Compound & Space group & Case & Functional & Calculated bandgap energy [eV] & expt. \\
\hline
RbAgS3 & - & (001) film, about 10 Å thick (on the ordered crystal's own axes), with Te for the outermost S & PBEsol & 1.3 & - \\
TaMg2N3 & - & film, in (100) orientation,, ~10 Å thick ({11-20} of the parent hexagonal lattice), outermost Mg replaced by Zn & HSE06 & 3.6 & - \\
MnTi3O8 & Cm, no. 8 & - & HSE06 & 2.6 & - \\
YPtSn & P-62m & - & r2SCAN+SOC & 0.0 & - \\
CdMgSeTe (010) & Cc, no. 9 & film 13.2 angstroms in thickness & LDA & 1.7 & - \\
BiFeO4 & Cmmm, no. 65 & - & PBEsol+DMFT & 0.4 & - \\
NiIrSe4 & C2/m, no. 12 & 2D form, 3L & HSEsol & 0.0 & - \\
AlGa2Ni4Y (11-20) & R-3m, no. 166 & film 4.0 angstroms in thickness & HISS & 0.0 & - \\
CdSiSb2 & I-42d, no. 122 & - & HSE06 & 0.9 & - \\
AgF2 (silver(II) fluoride) & Pbcn, no. 60 & (010) surface, film 5.3 angstroms in thickness & HISS+SOC & 0.6 & bulk AgF2 (alpha-AgF2, Pbca): band gap = 2.2 eV (ceramic, spectroscopic ellipsometry) \\
Ag3TeSe2SF & Cm, no. 8 & - & LDA & 0.7 & - \\
Sr3PtGa3Ge2 & P-62m & - & HSE06 & 0.0 & - \\